Computed values

With PBE, we obtain for Li4O6PbZr (No. 5) a mean nearest-neighbour (NN) distance of zirconium for a coordination number of 6 of 2.118 angstrom and a mean nearest-neighbour (NN) distance of lead for a coordination number of 6 of 2.196 angstrom.
With LDA, we obtain for beta-AlGaO3 a formation enthalpy of -2.74 eV per atom.
Calculations on rock salt NiO with RPBE (remark: not the ground state) yield a calculated energy gap of 0.00 eV. In the lab, it shows a band gap of 4.0 eV (NaCl type, approximate experimental value).
With PBE, we obtain for a neutral Pt vacancy in OsPtO4 (Cmmm) (24-atom cell, from the pure elements) a ΔE_f of 0.70 eV.
With PBE, we obtain for B substituting for N (B(N)) (next to 6 Ti) in Al2MoN2Ti3 (No. 156) (1 out of 8) a lattice parameter a of 3.021 angstrom, a unit-cell parameter c of 13.56 angstrom, a mean distance between the dopant and its 6 nearest neighbours of 2.139 angstrom and a relative change in volume per atom of 1.497 %.
With HSE06@PBE, we obtain for the (110) facet of CaFH (No. 216) (7.7 Å thin film) an IP of 5.78 eV.
With rigid-ion Morse (force field), we obtain for B-type O3Sc2 a mean atomic volume of 11.6 Å3/atom. When O3Sc2 (Ia-3) is measured, the volume is 11.89 Å³/atom (296 K, diffraction).
With r2SCAN+rVV10, we obtain for neutral antisite Fe on the Ni sublattice (Fe(Ni)) (next to 4 Fe, 4 Ni and 4 Zn) in Fe2Ni3Zn (No. 47) (36 atoms per supercell, pure elements as reference) (remark: doubtful: it includes the strain energy of another functional's geometry) a ΔE_f of 0.55 eV.
With HSE06+D3(BJ), we obtain for the (001) facet of monoclinic HfO2 (No. 14) (13.2 Å thin film) an IP of 8.10 eV.
With HSE06@PBE, we obtain for the (0001) facet of beta-N4Sn3 (6.9 Å thin film) a calculated energy gap of 0.80 eV. When bulk N4Sn3 (γ, spinel, Fd-3m) is measured, the band gap is 1.55 eV.
Calculations on ordered Al0.75Ga0.25Sb (No. 215) with HSE06 (remark: doubtful: it includes the strain energy of another functional's geometry) yield a mixing enthalpy with respect to F-43m AlSb and F-43m GaSb of 1.303 meV/atom.
Calculations on Pb4S2SeTe (C2/m) with PW91 (remark: doubtful) yield an average electron effective mass of 0.14 m₀.
With HSE06@PBE, we obtain for a 2D form of BiBr3 (No. 12) (layer number N = 1) a calculated lowest direct band-gap energy E_dir of 3.913 eV.
With PBE, we obtain for the (010) surface of MnP-type PdGe (Pnma) (3.6 Å film) an average nearest-neighbour interatomic distance of 2.546 angstrom, a film thickness measured between the outermost atomic centers of 2.689 angstrom and a shortest nearest-neighbor distance of 2.546 angstrom.
Calculations on N substituting for C (N(C)) in Al2CSZr4 (No. 164) (1 out of 4) with PBE yield a density of states N(E) averaged over approximately E_F ± 0.4 eV of 0.446 states/eV per atom.
With r2SCAN, we obtain for the (11-20) facet of PbSe2Ta (No. 187) (7.0 Å thin film) (remark: doubtful: it includes the strain energy of another functional's geometry) a γ_surf of 0.81 J/m2.
Calculations on the (110) surface of ZrTiO4 (C2/m) (7.3 Å film) with PBEsol yield an average nearest-neighbour interatomic distance of 1.888 angstrom, a film thickness measured between the outermost atomic centers of 5.994 angstrom and a shortest nearest-neighbor distance of 1.788 angstrom.
Calculations on the (11-20) facet of CuPt-type In0.5Al0.5P (4.1 Å thin film) with PBE yield a calculated energy gap of 2.08 eV. When In0.5Al0.5P (zincblende random alloy, F-43m) is measured, the smallest direct gap is 2.6 eV (film, low-temperature optical absorption).
With r2SCAN, we obtain for the (010) facet of Ge2SeSnTe2 (No. 8) (6.3 Å thin film) an electron affinity χ of 4.20 eV.
With SevenNet-0 (machine-learned potential), we obtain for C substituting for N (C(N)) (next to 4 Ge) in ordered Sn0.5Ge2.5N4 (No. 166) (1 out of 16) a substitution energy of 1.91 eV.
With MACE-MPA-0 (machine-learned potential), we obtain for GePdPtSi (No. 31) (remark: without LO-TO splitting) a maximum zone-center phonon frequency (no LO-TO splitting) of 340 cm^-1.
With r2SCAN, we obtain for a 2D form of GeSb4SnTe8 (No. 10) (layer number N = 1) an IP of 4.82 eV.
With PBE, we obtain for the (110) surface of Hf2RuNi (Fm-3m) (4.5 Å film) an average nearest-neighbour interatomic distance of 2.599 angstrom, a film thickness measured between the outermost atomic centers of 2.314 angstrom and a shortest nearest-neighbor distance of 2.595 angstrom.
With HSE06@PBE, we obtain for the (110) facet of zinc blende InP (No. 216) (22.9 Å thin film) an electron affinity χ of 3.99 eV. In the lab, the (110) surface of InP (F-43m) shows an electron affinity of 4.4 eV ((110) face, derived from the photoelectric threshold).
With PBEsol, we obtain for the (10-10) surface of hexagonal InGaO3 (P63/mmc) (5.7 Å film) an IP of 6.33 eV.
Calculations on a 2D form of δ-GaSe (layer number N = 1) with GLLB-SC yield a calculated lowest direct band-gap energy E_dir of 3.385 eV. Experiment gives GaSe (P63mc) a band gap of 2.3 eV (film, 3 layers, 77 K, scanning tunnelling spectroscopy).
Calculations on the (100) surface of orthorhombic ZnGeN2 (Pna21) (11.0 Å film) with PBE+D3 (remark: doubtful: it includes the strain energy of another functional's geometry) yield a γ_surf of 2.03 J/m2.
Calculations on MoSe4Te4W3 (No. 6) with PBE+D3(BJ) yield a density ρ of 9.105 g/cc, an average nearest-neighbour interatomic distance of 2.614 angstrom, a lattice parameter a of 6.094 angstrom, a cell length b of 3.358 angstrom, a unit-cell parameter c of 13.17 angstrom and a β angle of the conventional unit cell of 94.13 deg.
Calculations on MnP-type AsV with PBEsol yield a density of states N(E) averaged over approximately E_F ± 0.2 eV of 0.612 states/eV per atom.
Calculations on the (001) facet of rock salt SbY (12.2 Å thin film) with PBE (remark: doubtful: it includes the strain energy of another functional's geometry) yield a γ_surf of 0.56 J/m2.
Calculations on the (001) surface of monoclinic ZrO2 (P21/c) (7.8 Å film) with PBE yield an electron affinity χ of 3.13 eV. Experimentally, ZrO2 (phase not stated) has an electron affinity of 2.5 eV.
Calculations on HfO8Ti2V (No. 6) with SCAN yield a maximum local spin moment of 0.962 Bohr magnetons.